First-principles data

BaCeCo2O6 (P4/mmm); PBEsol; D_calc 7.468 g cm⁻³; ⟨dNN⟩ 2.039 angstrom; lattice constant a 3.811 angstrom; length of lattice vector c 7.521 angstrom; Co-site bond length averaged over the 6 nearest neighbours 1.906 angstrom
Rb₄F₃Br (No. 47), in the unit cell of Cs₄F₃Br; PBEsol; electron effective mass 0.48 m0
Zr₃Rh₄Ni (No. 123); MS1 (remark: doubtful: the average over energy may be far from the value at the Fermi level itself, and can even change the other way); density of states within about 0.2 eV of the Fermi energy 0.549 states/eV per atom
FeCu₄S₅ (No. 82); HSE06; calculated band gap Eg 0.0 eV
cinnabar (HgS) (P3221), +4.5% shear strain between [1-100] and [11-20]; SCAN0; calculated band gap Eg 3.3 eV; vs experiment: unstrained HgS (hexagonal, P3121): band gap 2.0 eV (300 K)
LuVO3 (Pnma), at 5 GPa; OFR2; density of states within about 0.4 eV of the Fermi energy 0.394 states/eV per atom; spin polarization around the Fermi energy 99.94 %; maximum spin magnetic moment on a single atom 1.799 Bohr magnetons; vs experiment: LuVO3 (distorted perovskite, Pnma) at ambient pressure: ordered moment 1.18 μB (for V, 4.2 K, neutron diffraction)
GePb₈C₃ (No. 156), +1% biaxial (0001) strain at constant perpendicular cell length; rev-vdW-DF2; calculated band gap Eg 0.0 eV
MoIr₇ (No. 187); r2SCAN; density of states within about 0.2 eV of the Fermi energy 0.938 states/eV per atom; G_Hill 164.4 GPa; VRH Young's modulus 429.4 GPa; C11 633.8 GPa; C12 221.6 GPa; C13 233.7 GPa
Hf₂ZrVN₄ (No. 47), 3 GPa; HSE06; magnetic moment per atom 0.3 μB per atom
ZrTa₂VS₈ (No. 10); LDA; density of states within about 0.4 eV of the Fermi energy 0.497 states/eV per atom; spin polarization around the Fermi energy 24.92 %; maximum spin magnetic moment on a single atom 1.247 Bohr magnetons
Co₇Cu (No. 225); r2SCAN; ΔHf 0.0 eV per atom
VSiC2 (P3m1), -0.5% uniaxial strain along [11-20]; HSE06; density of states within about 0.4 eV of the Fermi energy 0.213 states/eV per atom
Mg₂CoSn (No. 194); PBEsol+DMFT; long-time d-shell moment in the paramagnet (maximum over sites) 0.198 Bohr magnetons; maximum equal-time d-shell moment 1.318 Bohr magnetons; quasiparticle mass renormalization 1.369
C₃H₁₂GaN (No. 160), 6 GPa; HSEsol; calculated band gap Eg 6.4 eV
TaVCo₂ (No. 11); r2SCAN; cell volume per atom 13 Å³/atom
In₄PAsSb₂ (No. 121); r2SCAN; D_calc 5.422 g cm⁻³; ⟨dNN⟩ 2.682 angstrom; lattice constant a 6.287 angstrom; length of lattice vector c 25.06 angstrom
rock-salt SrO (Fm-3m); PBEsol; calculated band gap Eg 3.2 eV; vs experiment: band gap 5.7 eV
MgSnSSe (No. 186); DD-RSH-CAM; absorption edge at α = 10 μm⁻¹ 2.962 eV; optical reflectance for 589 nm light 23.62 %; refractive index at 589 nm 2.891; extinction coefficient at 589 nm 0.000; refractive index at 193 nm 1.657; extinction coefficient at 193 nm 1.686
InSiO3 (P-31m), -3% uniaxial strain along [1-100]; mBJ; hole effective mass mh* harmonically averaged over directions 1.246 m0
double perovskite Sr₂AlNbO₆, (111) in-plane biaxial strain of +2.25%; r2SCAN+rVV10 (remark: doubtful: the result may have an error that comes from the set-up or the analysis); electron effective mass 0.96 m0
MnHg₃Se₄ (No. 215), (111) in-plane biaxial strain of +1%; PBEsol; cell volume per atom 28 Å³/atom
Ge3Si6C5 (R3m); rev-vdW-DF2; cell volume per atom 13 Å³/atom
ZrNbSe₃Te (No. 6), (001) in-plane biaxial strain of -3%; r2SCAN+rVV10; maximum distance from Te to its first-shell neighbors 2.875 angstrom; lattice strain Δd/d0 of the (001) planes 1.556 %
EuPd₅ (No. 191); PBEsol (remark: doubtful: the average over energy may be far from the value at the Fermi level itself, and can even change the other way); density of states within about 0.2 eV of the Fermi energy 2.664 states/eV per atom
Hf₄Ru₃Co (No. 47), (001) in-plane biaxial strain of +0.5%; PBEsol; density of states within about 0.2 eV of the Fermi energy 0.537 states/eV per atom; spin polarization around the Fermi energy 23.59 %; maximum spin magnetic moment on a single atom 0.549 Bohr magnetons; strain energy 0.770 meV per atom; mean in-plane stress σ∥ (positive = tensile) 1.614 GPa
TiMnPdCd (No. 47), (010) in-plane biaxial strain of -0.75%; PBEsol (remark: doubtful); maximum distance from Ti to its first-shell neighbors 2.921 angstrom; lattice strain Δd/d0 of the (010) planes 0.768 %
Ga₅AlN₂As₄ (No. 8); PBEsol; cell volume per atom 18 Å³/atom
Ruddlesden-Popper K₃Zn₂F₇; evGW@r2SCAN; absorption edge at α = 10 μm⁻¹ 11.75 eV; optical reflectance for 589 nm light 2.323 %; refractive index at 589 nm 1.360; extinction coefficient at 589 nm 0.000; refractive index at 193 nm 1.395; extinction coefficient at 193 nm 0.000
InAlPBi (No. 156); revTPSS; density of states within about 0.2 eV of the Fermi energy 0.284 states/eV per atom; ⟨vF⟩ 3.931 10⁵ m/s
Pt2CoPdNi4Si4 (Amm2), +0.5% biaxial strain in the (001) plane; r2SCAN; cell volume per atom 12 Å³/atom
GdC₂ (No. 15); PBEsol+U; calculated band gap Eg 0.0 eV
chalcopyrite AgAlSe₂ (No. 122), ε_[110] = +0.8%, uniaxial; HSE06; lattice constant a 6.029 angstrom; length of lattice vector c 10.91 angstrom; D_calc 4.903 g cm⁻³; ⟨dNN⟩ 2.466 angstrom; shortest Ag–neighbor distance in the first coordination shell 2.675 angstrom; maximum distance from Ag to its first-shell neighbors 2.681 angstrom; vs experiment: unstrained AgAlSe2 (I-42d): a = 5.968 Å; unstrained AgAlSe2 (chalcopyrite, I-42d): density 5.07 g/cm³ (X-ray)